Simulation summary

Experimentally, CdTe (F-43m) has a thermal conductivity of 5.9 W/(m K) (300 K).
Q: What does r²SCAN give for cadmium telluride?
A: The orientation-averaged phonon thermal conductivity at 300 K is 6.490 W/(m K) and the mean κ_lat of the monoisotopic crystal at T = 300 K is 6.630 W/(m K).

Experiment gives unstrained HfSiO4 (I41/amd) a thermal conductivity of 11 W/(m K) (polycrystal, 295 K) and a thermal conductivity of 13.3 W/(m K) (polycrystal, 97.6% dense, 303 K, laser flash and hot disk).
Task: estimate the PET-MAD-S 1.6 (machine-learned potential) result for zircon-type hafnium silicate (biaxial ε_∥ = +2%, (100) plane).
Answer: orientation-averaged phonon thermal conductivity at 300 K 14.98 W/(m K), lattice thermal conductivity κ_⊥ (normal to c) at 300 K 14.07 W/(m K), lattice contribution to the c-axis thermal conductivity at 300 K 16.80 W/(m K) and mean κ_lat of the monoisotopic crystal at T = 300 K 15.08 W/(m K)

Q: What does GGA-PBEsol give for antifluorite K2O (Fm-3m) (remark: doubtful: two programs disagree under PBEsol)?
A: The orientation-averaged phonon thermal conductivity at 300 K is 3.479 W/(m K) and the mean κ_lat of the monoisotopic crystal at T = 300 K is 3.490 W/(m K).

When AlSb (F-43m) is measured, the thermal conductivity is 60 W/(m K) (sphalerite, 300 K).
Task: estimate the r²SCAN result for aluminum antimonide.
Answer: orientation-averaged phonon thermal conductivity at 300 K 61.44 W/(m K) and mean κ_lat of the monoisotopic crystal at T = 300 K 64.90 W/(m K)

Task: estimate the PET-MAD-S 1.6 (machine-learned potential) result for Li2HfN2 (P-3m1).
Answer: orientation-averaged phonon thermal conductivity at 300 K 13.05 W/(m K), lattice thermal conductivity κ_⊥ (normal to c) at 300 K 15.97 W/(m K), lattice contribution to the c-axis thermal conductivity at 300 K 7.213 W/(m K) and mean κ_lat of the monoisotopic crystal at T = 300 K 13.28 W/(m K)

Q: What does GGA-PBEsol give for Na4SeS (#123)?
A: The orientation-averaged phonon thermal conductivity at 300 K is 3.555 W/(m K), the lattice thermal conductivity κ_⊥ (normal to c) at 300 K is 3.639 W/(m K), the lattice contribution to the c-axis thermal conductivity at 300 K is 3.389 W/(m K) and the mean κ_lat of the monoisotopic crystal at T = 300 K is 3.582 W/(m K).

Task: estimate the PET-MAD-S 1.6 (machine-learned potential) result for Ga2Al3N5 (#139).
Answer: orientation-averaged phonon thermal conductivity at 300 K 19.37 W/(m K), lattice thermal conductivity κ_⊥ (normal to c) at 300 K 21.38 W/(m K) and mean κ_lat of the monoisotopic crystal at T = 300 K 19.46 W/(m K)

Task: estimate the PET-OMAD-S (machine-learned potential) result for lanthanum tantalate (#141).
Answer: orientation-averaged phonon thermal conductivity at 300 K 2.379 W/(m K), lattice thermal conductivity κ_⊥ (normal to c) at 300 K 2.186 W/(m K), lattice contribution to the c-axis thermal conductivity at 300 K 2.767 W/(m K) and mean κ_lat of the monoisotopic crystal at T = 300 K 2.380 W/(m K)

Q: What does PET-MAD-S 1.6+D3(BJ) (machine-learned potential) give for ZnGa2GeN4 (I-42m)?
A: The orientation-averaged phonon thermal conductivity at 300 K is 93.97 W/(m K), the lattice thermal conductivity κ_⊥ (normal to c) at 300 K is 93.68 W/(m K), the lattice contribution to the c-axis thermal conductivity at 300 K is 94.54 W/(m K) and the mean κ_lat of the monoisotopic crystal at T = 300 K is 106.1 W/(m K).

Q: What does r²SCAN give for HgCdSTe (#156) (remark: doubtful)?
A: The orientation-averaged phonon thermal conductivity at 300 K is 1.013 W/(m K), the lattice thermal conductivity κ_⊥ (normal to c) at 300 K is 1.116 W/(m K), the lattice contribution to the c-axis thermal conductivity at 300 K is 0.808 W/(m K) and the mean κ_lat of the monoisotopic crystal at T = 300 K is 1.019 W/(m K).

Experiment gives BiCuSeO (P4/nmm) a thermal conductivity of 1.02 W/(m K) (undoped, literature value). Experiment gives BiCuSeO (P4/nmm) at ambient pressure a thermal conductivity of 1.3 W/(m K) (polycrystal, 97.5% dense, 295 K, less the electrons' part, laser flash with Debye-model heat capacity).
Q: What does GGA-PBEsol give for BiCuSeO (P4/nmm) (at 3 GPa) (remark: doubtful)?
A: The orientation-averaged phonon thermal conductivity at 300 K is 2.462 W/(m K), the lattice thermal conductivity κ_⊥ (normal to c) at 300 K is 3.000 W/(m K), the lattice contribution to the c-axis thermal conductivity at 300 K is 1.386 W/(m K) and the mean κ_lat of the monoisotopic crystal at T = 300 K is 2.465 W/(m K).

Task: estimate the PET-OMat-S (machine-learned potential) result for LuCuSe2 (#62).
Answer: orientation-averaged phonon thermal conductivity at 300 K 0.987 W/(m K) and mean κ_lat of the monoisotopic crystal at T = 300 K 0.988 W/(m K)

Q: What does PET-OMat-S (machine-learned potential) give for GaAl2N3 (#156) (biaxial ε_∥ = -2%, (0001) plane)?
A: The orientation-averaged phonon thermal conductivity at 300 K is 146.3 W/(m K), the lattice thermal conductivity κ_⊥ (normal to c) at 300 K is 173.7 W/(m K), the lattice contribution to the c-axis thermal conductivity at 300 K is 91.67 W/(m K) and the mean κ_lat of the monoisotopic crystal at T = 300 K is 155.0 W/(m K).

Q: What does PET-OMat-S (machine-learned potential) give for CuPN2 (I-42d) (+0.8% uniaxial strain along [001])?
A: The orientation-averaged phonon thermal conductivity at 300 K is 11.19 W/(m K), the lattice thermal conductivity κ_⊥ (normal to c) at 300 K is 9.484 W/(m K), the lattice contribution to the c-axis thermal conductivity at 300 K is 14.59 W/(m K) and the mean κ_lat of the monoisotopic crystal at T = 300 K is 11.22 W/(m K).

As measured, Al2O3 (hexagonal, R-3c) at ambient pressure has a thermal conductivity of 30 W/(m K).
Task: estimate the PET-OMAD-S (machine-learned potential) result for θ-Al2O3 (C2/m) (at 1.5 GPa).
Answer: orientation-averaged phonon thermal conductivity at 300 K 36.47 W/(m K) and mean κ_lat of the monoisotopic crystal at T = 300 K 36.53 W/(m K)

Task: estimate the PET-OMat-S+D3(BJ) (machine-learned potential) result for BeZn3Se4 (#121).
Answer: orientation-averaged phonon thermal conductivity at 300 K 14.44 W/(m K), lattice thermal conductivity κ_⊥ (normal to c) at 300 K 15.08 W/(m K), lattice contribution to the c-axis thermal conductivity at 300 K 13.16 W/(m K) and mean κ_lat of the monoisotopic crystal at T = 300 K 15.42 W/(m K)

Experimentally, Bi2O2Se (I4/mmm) at ambient pressure has a thermal conductivity of 1 W/(m K) (polycrystal, 295 K, measured total). Experimentally, Bi2O2Se (I4/mmm) at ambient pressure has a thermal conductivity of 1.74 W/(m K) (single crystal, in the basal plane, 300 K, frequency-domain thermoreflectance) and a thermal conductivity of 0.92 W/(m K) (single crystal, along c, 300 K, frequency-domain thermoreflectance).
Q: What does PET-OMAD-S (machine-learned potential) give for bismuth oxyselenide (#139) (at p = 7.5 GPa)?
A: The orientation-averaged phonon thermal conductivity at 300 K is 5.822 W/(m K), the lattice thermal conductivity κ_⊥ (normal to c) at 300 K is 7.023 W/(m K), the lattice contribution to the c-axis thermal conductivity at 300 K is 3.420 W/(m K) and the mean κ_lat of the monoisotopic crystal at T = 300 K is 5.926 W/(m K).

Q: What does PET-MAD-S 1.6 (machine-learned potential) give for Al2Se3 (Imm2)?
A: The orientation-averaged phonon thermal conductivity at 300 K is 10.71 W/(m K) and the mean κ_lat of the monoisotopic crystal at T = 300 K is 11.37 W/(m K).

Task: estimate the r²SCAN result for MgZn2O3 (#139) (biaxial ε_∥ = +1.6%, (001) plane).
Answer: orientation-averaged phonon thermal conductivity at 300 K 11.30 W/(m K), lattice thermal conductivity κ_⊥ (normal to c) at 300 K 12.41 W/(m K) and mean κ_lat of the monoisotopic crystal at T = 300 K 11.43 W/(m K)

Task: estimate the PET-OMat-S (machine-learned potential) result for ScAlN2 (#156) (at p = 5 GPa).
Answer: orientation-averaged phonon thermal conductivity at 300 K 65.24 W/(m K), lattice thermal conductivity κ_⊥ (normal to c) at 300 K 68.35 W/(m K), lattice contribution to the c-axis thermal conductivity at 300 K 59.02 W/(m K) and mean κ_lat of the monoisotopic crystal at T = 300 K 65.27 W/(m K)

Q: What does r²SCAN give for CdZn3Sn2O8 (R-3m) (remark: doubtful: two programs disagree under PBEsol)?
A: The orientation-averaged phonon thermal conductivity at 300 K is 6.065 W/(m K), the lattice thermal conductivity κ_⊥ (normal to c) at 300 K is 6.175 W/(m K), the lattice contribution to the c-axis thermal conductivity at 300 K is 5.847 W/(m K) and the mean κ_lat of the monoisotopic crystal at T = 300 K is 6.125 W/(m K).

Task: estimate the PET-OMat-S (machine-learned potential) result for Cd3HgS4 (#38).
Answer: orientation-averaged phonon thermal conductivity at 300 K 2.992 W/(m K) and mean κ_lat of the monoisotopic crystal at T = 300 K 3.053 W/(m K)

When Si3N4 (P63/m) is measured, the thermal conductivity is 30 W/(m K) (ceramic, hot-pressed, average of commercial grades), the thermal conductivity is 69 W/(m K) (in the basal plane, 300 K) and the thermal conductivity is 180 W/(m K) (along c, 300 K).
Task: estimate the PET-OMat-S (machine-learned potential) result for beta-silicon nitride.
Answer: orientation-averaged phonon thermal conductivity at 300 K 150.7 W/(m K), lattice thermal conductivity κ_⊥ (normal to c) at 300 K 105.8 W/(m K), lattice contribution to the c-axis thermal conductivity at 300 K 240.4 W/(m K) and mean κ_lat of the monoisotopic crystal at T = 300 K 157.3 W/(m K)

When CaF2 (Fm-3m) is measured, the thermal conductivity is 10 W/(m K) (300 K).
Q: What does GGA-PBEsol give for calcium fluoride (#225)?
A: The orientation-averaged phonon thermal conductivity at 300 K is 8.794 W/(m K) and the mean κ_lat of the monoisotopic crystal at T = 300 K is 8.833 W/(m K).

Experiment gives unstrained Se (P3121) a thermal conductivity of 2.04 W/(m K) (300 K) and a thermal conductivity of 0.0137 W/(cm K) (in the basal plane, 273.2 K). Experiment gives unstrained Se (gray (trigonal), P3121) a thermal conductivity of 4.52 W/(m K) (along c, 298 K).
Task: estimate the PET-MAD-S 1.6+D3(BJ) (machine-learned potential) result for trigonal Se (P3121) (+2% uniaxial strain along [0001]).
Answer: orientation-averaged phonon thermal conductivity at 300 K 1.742 W/(m K), lattice thermal conductivity κ_⊥ (normal to c) at 300 K 0.620 W/(m K), lattice contribution to the c-axis thermal conductivity at 300 K 3.986 W/(m K) and mean κ_lat of the monoisotopic crystal at T = 300 K 1.766 W/(m K)

Q: What does PET-OMAD-S (machine-learned potential) give for indium monosulfide (#58)?
A: The orientation-averaged phonon thermal conductivity at 300 K is 3.927 W/(m K) and the mean κ_lat of the monoisotopic crystal at T = 300 K is 3.935 W/(m K).

Task: estimate the GGA-PBEsol result for SiGeC2 (#115).
Answer: orientation-averaged phonon thermal conductivity at 300 K 225.3 W/(m K), lattice thermal conductivity κ_⊥ (normal to c) at 300 K 242.8 W/(m K) and lattice contribution to the c-axis thermal conductivity at 300 K 190.2 W/(m K)

Task: estimate the r²SCAN result for MgCdZn3S5 (#160) (remark: doubtful).
Answer: orientation-averaged phonon thermal conductivity at 300 K 9.517 W/(m K) and lattice contribution to the c-axis thermal conductivity at 300 K 5.195 W/(m K)

Task: estimate the PET-OMat-S (machine-learned potential) result for B3 beryllium selenide (biaxial ε_∥ = -1.5%, (001) plane).
Answer: orientation-averaged phonon thermal conductivity at 300 K 115.2 W/(m K), lattice thermal conductivity κ_⊥ (normal to c) at 300 K 113.9 W/(m K), lattice contribution to the c-axis thermal conductivity at 300 K 117.8 W/(m K) and mean κ_lat of the monoisotopic crystal at T = 300 K 287.8 W/(m K)

Task: estimate the PET-OMAD-S (machine-learned potential) result for Si4C3Ge (#215) (remark: metallic, and in good metals electrons carry most of the heat; the lattice part leaves out scattering by electrons, so may be too high).
Answer: orientation-averaged phonon thermal conductivity at 300 K 68.33 W/(m K) and mean κ_lat of the monoisotopic crystal at T = 300 K 82.17 W/(m K)

Task: estimate the PET-OMat-S (machine-learned potential) result for HfSnO4 (P21/c).
Answer: orientation-averaged phonon thermal conductivity at 300 K 15.49 W/(m K) and mean κ_lat of the monoisotopic crystal at T = 300 K 15.72 W/(m K)

Q: What does r²SCAN give for zirconium titanate (#5) (biaxial ε_∥ = +3%, (001) plane) (remark: doubtful: two programs disagree under PBEsol)?
A: The orientation-averaged phonon thermal conductivity at 300 K is 4.853 W/(m K) and the mean κ_lat of the monoisotopic crystal at T = 300 K is 4.873 W/(m K).